With Stillinger-Weber (force field), we obtain for ZnCd₄SeSTe₃ (space group Cm) a volume of 29.4 Å³/atom. With EAM (force field), we obtain for Ta2WMo (space group P4mm) a volume of 16.8 Å³/atom. With PBEsol, we obtain for Y4N2Br5Cl (space group Cm) a volume of 25.0 Å³/atom. With r²SCAN+D3(BJ)-ATM, we obtain for LaRhGe₂ (space group Cmcm) a volume of 20.5 Å³/atom. Calculations on BaRuV₂O₈ (space group P3̄m1) with MACE-MPA-0 (machine-learned potential) yield a volume of 16.5 Å³/atom. With r2SCAN, we obtain for NbNi₄Al (space group F4̄3m) a volume of 12.2 Å³/atom. With EAM (force field), we obtain for FeCo₃Pd₃ (space group Imm2) a volume of 12.9 Å³/atom. With r2SCAN, we obtain for MgRh₂Al (space group Fm3̄m) a volume of 13.8 Å³/atom. With PET-OMat-S (machine-learned potential), we obtain for Pt₄Ni₃Ga (space group I4/mmm) a volume of 13.7 Å³/atom. Calculations on Ta₂Pd (space group P4/nmm) with PET-MAD-S 1.6 (machine-learned potential) yield a volume of 17.0 Å³/atom. With PBEsol, we obtain for Pt5Cu7 (space group C2/m) a volume of 13.0 Å³/atom. Calculations on Ba₄SiGe₇ (space group R3) with PET-OMAD-S (machine-learned potential) yield a volume of 26.9 Å³/atom. Calculations on zinc-blende aluminum monophosphide (space group F4̄3m) with optB88-vdW yield a volume of 21.2 Å³/atom. Calculations on MnBiS2Cl (space group Pnma) with HSE06 (remark: not the ground state) yield a volume of 23.1 Å³/atom. Experiment gives it a volume of 22.68 Å³/atom (diffraction). Calculations on potassium hexabromoiridate (space group C2/m) with PBEsol yield a volume of 29.2 Å³/atom. With r²SCAN+rVV10, we obtain for SnGeO2 (space group Pc) a volume of 17.2 Å³/atom. With OFR2, we obtain for La2Y3Pt2 (space group P-1) a volume of 27.6 Å³/atom. With r²SCAN+D3(BJ), we obtain for KRhSe₂ (space group R3m) a volume of 22.5 Å³/atom. Calculations on TaWAs₂ (space group Amm2) with PBEsol yield a volume of 16.1 Å³/atom. Calculations on SrIn₅ (space group P6/mmm) with r²SCAN+rVV10 yield a volume of 27.1 Å³/atom. With r2SCAN, we obtain for Mo₂As₃P (space group P1) a volume of 16.5 Å³/atom. With PET-OMAD-S (machine-learned potential), we obtain for Y3PSb2 (space group I4/mmm) a volume of 26.4 Å³/atom. Calculations on CrB-type nickel monoboride with r2SCAN yield a volume of 7.9 Å³/atom. Experimentally, NiB (Cmcm) has a volume of 8.02 Å³/atom (diffraction). With PBEsol, we obtain for CoNi₂Pt₂ (space group C2) a volume of 12.4 Å³/atom. With PBEsol, we obtain for TiPt (space group Pnma) a volume of 15.2 Å³/atom. Experimentally, TiPt (Pm-3m) has a volume of 16.26 Å³/atom (diffraction). Calculations on Mg₂Cd₃Se₂Te₃ (space group Imm2) with PET-MAD-S 1.6+D3(BJ) (machine-learned potential) yield a volume of 31.3 Å³/atom. Calculations on Ni7RhPd2 (space group C2) with PBEsol yield a volume of 11.7 Å³/atom. Calculations on Y₄PtIn₃ (space group P4/mmm) with PBEsol yield a volume of 24.3 Å³/atom. With PBEsol, we obtain for Ru3As2 (space group P-3m1) a volume of 15.0 Å³/atom. With r2SCAN, we obtain for TaNi2Al (space group Fm-3m) a volume of 13.1 Å³/atom. Calculations on Sr2CaGa2P4 (space group P1) with PBEsol yield a volume of 23.4 Å³/atom. Calculations on Ba₂Pd₂SeS₃ (space group Pm) with PBEsol yield a volume of 25.4 Å³/atom.